We ran CHGNet 0.3.0 (machine-learned potential) on MnCoSn2O6 (R3) (biaxial ε∥ = +3%, (0001) plane) (remark: not the ground state) and found that its cell volume per atom is 12 Å³ per atom. When NiAg2Cu4 (I4mm) (at 12 GPa) is calculated with DFT (PBEsol), the cell volume per atom is 12 Å³ per atom. We ran SevenNet-l3i5 (machine-learned potential) on TiNb2N3 (C2/m) and found that its cell volume per atom is 11 Å³ per atom. We ran DFT (PBE) on Ba2CoS2Br2 (I4/mmm) (magnetic ordering: ferromagnetic) and found that its cell volume per atom is 28 Å³ per atom. When ordered Ge1.5Si1.5N4 (P-6) (biaxial ε∥ = -1.6%, (0001) plane) is calculated with DFT (PBEsol), the cell volume per atom is 11 Å³ per atom. When LuYAl2O6 (Pmma) (Pmma site ordering, fraction of unlike pairs = 67%) is calculated with SevenNet-l3i5 (machine-learned potential), the cell volume per atom is 10 Å³ per atom. When NaCl-type SnAs is calculated with DFT (r2SCAN), the cell volume per atom is 24 Å³ per atom. When ordered SnS0.5Se0.25Te0.25 (Pm) is calculated with rev-vdW-DF2, the cell volume per atom is 28 Å³ per atom. We ran PBE+D3(BJ) on ordered W0.5Mo0.5S1.75Se0.25 (P3m1) (biaxial ε∥ = -1.5%, (0001) plane) and found that its cell volume per atom is 17 Å³ per atom. When rock-salt LaAs (Fm-3m) is calculated with DFT (PBE), the cell volume per atom is 30 Å³ per atom. Measurements on it find a volume of 28.72 Å³/atom (diffraction). When ordered GaSe0.75S0.25 (R3m) is calculated with PET-OMat-S+D3(BJ) (machine-learned potential), the cell volume per atom is 24 Å³ per atom. We ran PET-MAD-S 1.6 (machine-learned potential) on MoGeSi (Pnma) (biaxial ε∥ = -1.2%, (001) plane) and found that its cell volume per atom is 15 Å³ per atom. We ran DFT (LDA) on ordered RuGe0.25Si0.75 (R3) and found that its cell volume per atom is 13 Å³ per atom. We ran DFT (PBE) on ZrPtPd2Ge2 (P2/m) and found that its cell volume per atom is 17 Å³ per atom. When AlTaC2 (P63mc) is calculated with DFT (PBEsol), the cell volume per atom is 13 Å³ per atom. We ran DFT (LDA) on Cd2HgF6 (Immm) and found that its cell volume per atom is 13 Å³ per atom. When NbSiCSn (P3m1) is calculated with DFT (PBE), the cell volume per atom is 17 Å³ per atom. When TiVO4 (I-4m2) is calculated with PET-OMat-S (machine-learned potential), the cell volume per atom is 12 Å³ per atom. When Bi3SbSeTe5 (Pm) is calculated with PET-MAD-S 1.6+D3(BJ) (machine-learned potential), the cell volume per atom is 33 Å³ per atom. We ran PBE+D3(BJ) on KSr2AsCl2 (P-6m2) and found that its cell volume per atom is 31 Å³ per atom. When NbSiC2 (P3m1) is calculated with DFT (PBE), the cell volume per atom is 12 Å³ per atom. When epsilon-Ag3Sn (Pmmn) (biaxial ε∥ = +1.2%, (001) plane) is calculated with DFT (PBEsol), the cell volume per atom is 18 Å³ per atom. Experimentally, unstrained Ag3Sn (Pmmn) has a volume of 18.49 Å³/atom (diffraction). We ran DFT (PBEsol) on 21R-SiC (R3m) (+0.8% biaxial strain in the (0001) plane) and found that its cell volume per atom is 11 Å³ per atom. Experiment gives unstrained SiC (P3m1) a volume of 10.34 Å³/atom (diffraction). We ran vdW-DF on Co2Pd3Si10 (I4/mmm) and found that its cell volume per atom is 16 Å³ per atom.